| Crystal | Space group | Case | experiment | Method | Remark | Result |
|---|---|---|---|---|---|---|
| Al2O3 | P63/mmc | - | Al2O3 (R-3c): volume 8.50 Å³/atom (diffraction) | r2SCAN meta-GGA | - | volume 9 Å³/atom |
| Mg2TaAlB8 | P6/mmm | - | - | SCAN | - | density of states within about 0.4 eV of the Fermi level 0.146 states/eV per atom |
| HfZrTiS6 | - | Cl substituting for S (next to 2 Hf and 1 Zr) in a sheet, 8.33% Cl | - | DFT-LDA | doubtful | net spin moment of the cell 0.245 μB; largest spin moment on one atom 0.088 μB |
| Ti<sub>2</sub>Hf<sub>2</sub>C<sub>3</sub>N | R-3m | - | - | r2SCAN meta-GGA | - | density of states within about 0.2 eV of the Fermi level 0.224 states/eV per atom |
| intermetallic TiAgZn<sub>6</sub> | P4/mmm | magnesium on the titanium site, 1 out of 4 | - | GGA-PBEsol | - | density of states within about 0.4 eV of the Fermi level 0.362 states/eV per atom |
| NbK<sub>3</sub>Se<sub>2</sub>Te<sub>2</sub> | Fmm2 | - | - | HSE06 hybrid DFT | - | volume 37 Å³/atom |
| indium aluminum phosphide InAl<sub>2</sub>P<sub>3</sub> | R3 | germanium on the aluminum site (site 1 of 2), 1 out of 16 | - | r2SCAN meta-GGA | - | substitution energy 2.3 eV |
| K2Li2HfSe4 | C2/m | neutral Se vacancy (3-fold site), 27-atom cell | - | HSE06 hybrid DFT | - | calculated widest gap near the Fermi level 1.999 eV; calculated gap between filled and empty levels 0.486 eV |
| intermetallic VZn<sub>3</sub>Ga<sub>3</sub> | R-3m | neutral vanadium on the zinc site, 28-site supercell, all Δμ = 0 relative to the elemental phases | - | MACE-MPA-0 (machine-learned potential) | - | formation energy 0.8 eV |
| 1T-titanium disulfide | - | nanosheet, 2 monolayers | - | rev-vdW-DF2 | - | work function 6.0 eV |
| bismuth gallium oxide BiGaO<sub>3</sub> | R-3 | sulfur on the oxygen site, 1 out of 24 | - | DD-RSH-CAM | - | calculated widest gap near the Fermi level 4.764 eV; calculated gap between filled and empty levels 4.764 eV |
| intermetallic PtNiAl<sub>2</sub> | Fm-3m | - | - | GGA-PBEsol | - | bulk modulus 187 GPa |
| zirconium tantalum carbide ZrTaC | - | (110)-oriented film, ≈9-Å-thick layer with the outermost C substituted by Ge, indices in the ordered crystal's lattice basis | - | HSE06 hybrid DFT | - | density of states within about 0.2 eV of the Fermi level 0.511 states/eV per atom |
| intermetallic Ti<sub>5</sub>In<sub>6</sub> | C2/m | niobium on the titanium site (site 2 of 3), 1 out of 15 | - | HSE06 hybrid DFT | - | substitution energy 0.6 eV |
| intermetallic TiMnPtAl | F-43m | - | - | HSE06 hybrid DFT | - | mean electron effective mass 0.98 m_e |
| lead zirconium tin oxide Pb<sub>2</sub>ZrSnO<sub>6</sub> | R3 | - | - | r2SCAN meta-GGA | - | hole mass (harmonic mean over directions) 1.113 m_e; shear modulus (Hill average) 67.11 GPa; Young's modulus (Hill average) 169.7 GPa; energy of mixing from PbSnO3 and PbZrO3 in the R3c structure -16.10 meV/atom; Poisson's ratio (Hill average) 0.264; longitudinal speed of sound in a polycrystal 4.965 km/s |
| titanium chromium germanide Ti<sub>4</sub>CrGe<sub>3</sub> | I4/mcm | - | - | HSE06 hybrid DFT | doubtful: it includes the strain energy of another functional's geometry | formation energy -0.5 eV/atom |
| TiAl2 | Cmmm | Cd substituting for Al (site 1 of 3), 1 in 24 | - | rMS-RPBEl | doubtful: it includes the strain energy of another functional's geometry | substitution energy 0.8 eV |
| ScGa2AlN4 | P-4m2 | neutral Sc vacancy, 32-atom cell, from the pure elements | - | AM05 | doubtful: it includes the strain energy of another functional's geometry | formation energy 8.9 eV |
| NbNi2 | I4/mmm | - | - | rSCAN | - | density of states within about 0.4 eV of the Fermi level 0.561 states/eV per atom |
| CaS<sub>2</sub>O<sub>6</sub> | R3 | nanosheet, 2 monolayers | - | r2SCAN+D3(BJ) | - | cleavage energy 0.1 J/m2 |
| palladium chromium oxide PdCrO<sub>4</sub> | I4<sub>1</sub>md | (110) surface, 8.9 Å slab | - | optB88-vdW | - | net magnetic moment 0.2 μB/atom |
| Pt3AuZn4 | P4/mmm | (110) surface, 6.0 Å film | - | r2SCAN+SOC | - | work function 4.7 eV |
| HfTa2Cr8Al | P3m1 | Nb substituting for Ta (next to 12 Cr, 3 Hf and 1 Ta), 1 in 6 | - | HSE06 hybrid DFT | - | density of states within about 0.4 eV of the Fermi level 0.480 states/eV per atom |
| intermetallic Sr<sub>2</sub>PdAg | - | (110)-oriented film, thickness of about 13 Å, with substitution of the outermost Ag by Cu | - | GGA-PBEsol | - | mean distance to the nearest neighbour 3.068 Å; height between the outermost atoms 10.86 Å; distance from a replaced site to the nearest atom of the rest of the film 2.986 Å |
| MoCoNi2Si5 | Imm2 | - | - | r2SCAN meta-GGA | - | lattice constant a 3.791 Å; lattice constant b 3.795 Å; lattice constant c 16.66 Å; density 5.719 g/cm³; mean distance to the nearest neighbour 2.316 Å; shortest distance between two atoms 2.285 Å |
| calcite-type iron borate | R-3c | neutral native oxygen interstitial, 40-atom simulation cell | - | DFT-LDA | - | net spin moment of the cell 0.000 μB; largest spin moment on one atom 3.474 μB |
| Ga<sub>7</sub>InAs<sub>2</sub>Sb<sub>6</sub> | P1 | neutral gallium vacancy (site 1 of 7), 32-site supercell, all Δμ = 0 relative to the elemental phases | - | SG4 | doubtful: it includes the strain energy of another functional's geometry | formation energy 2.0 eV |
| intermetallic Pt<sub>8</sub>Ag | P-31m | (0001) surface, 6.8 Å slab | - | r2SCAN+SOC | - | work function 5.7 eV |
| NaBeP | P4/nmm | (100) surface, 9.4 Å film | - | vdW-DF3-opt1 | - | electron affinity 2.7 eV |
| lithium magnesium zinc nitride Li<sub>2</sub>MgZnN<sub>2</sub> | R3m | neutral zinc on the nitrogen site (next to 4 Li, 3 Mg and 1 Zn), 24-atom simulation cell | - | r2SCAN meta-GGA | - | largest spin moment on one atom 0.148 μB |
| intermetallic HfZrPd<sub>4</sub>In<sub>2</sub> | P-6m2 | (11-20) surface, 4.5 Å slab | - | r2SCAN meta-GGA | - | work function 4.5 eV |